First-principles data

caesium metaphosphate (CsPO3) (space group #114) was studied in r2SCAN0, where its volume equals 22 Å³ per atom. Ti2Nb3Fe10Sn5 (space group Imm2) was studied in r2SCAN meta-GGA, where its volume equals 15 Å³ per atom. Within HSE06 hybrid DFT, V2BaO2F8 (space group #168) (no spin) is found to have a volume of 22 Å³ per atom. Within r2SCAN+rVV10, SnMnAg2Te4 (space group #121) is found to have a volume of 32 Å³ per atom. Within r2SCAN+rVV10, Al2Zn2PN5 (space group #4) is found to have a volume of 10 Å³ per atom. As measured, WLa2O6 (Pmn21) has a volume of 15.04 Å³/atom (298 K, diffraction). Within HSE06 hybrid DFT, WLa2O6 (space group #31) is found to have a volume of 15 Å³ per atom. Within r2SCAN meta-GGA, Al4Pt2V (space group #166) is found to have a volume of 15 Å³ per atom. Within r2SCAN meta-GGA, Zr3O2 (space group #178) is found to have a volume of 15 Å³ per atom.